When Ti$_2$HfO$_6$ in C2/m is calculated with r2SCAN+rVV10, the D$_{calc}$ is 6.00 g cm⁻³, the energy relative to competing phases is 67 meV atom⁻¹ and the cohesive energy (E$_{coh}$) is 7.21 eV per atom.

When ordered Hg$_{0.5}$Cd$_{0.25}$Zn$_{0.25}$S in I-4 is calculated with HSE06+D3, the calculated bandgap is 1.5 eV.

When face-centered cubic Pb is calculated with r2SCAN, the D$_{calc}$ is 11.03 g cm⁻³, the energy relative to competing phases is -1 meV atom⁻¹, the cohesive energy (E$_{coh}$) is 2.82 eV per atom and the electronic DOS g(E$_F$) is 0.49 per eV per atom. As measured, it has a density of 11373 kg/m³ (293 K) and a cohesive energy of 2.03 eV per atom (298 K).

When the (010) surface of Zr3Mn2Ni4 in P-1 is calculated with r2SCAN, the γ$_{surf}$ is 2.1 J m⁻².

We ran the study of doping limits (r2SCAN, against HSE06's band edges) on BaLu2O4 in Pnma and found that its CBM energy minus n-type Fermi-level pinning energy is 0.17 eV and its p-type dopability limit above the valence band edge is 0.52 eV.

When β-ZrNCl is calculated with HSE06, the calculated bandgap is 2.7 eV. In experiments on it, the band gap is 2.5 eV.

When AlHg$_2$CuS$_4$ in I-4 is calculated with r2SCAN, without spin-orbit coupling, over all directions, the electron effective mass is 0.13 m_e.

We ran r2SCAN on L12 Al$_3$Hf and found that its bulk elastic modulus is 113 GPa.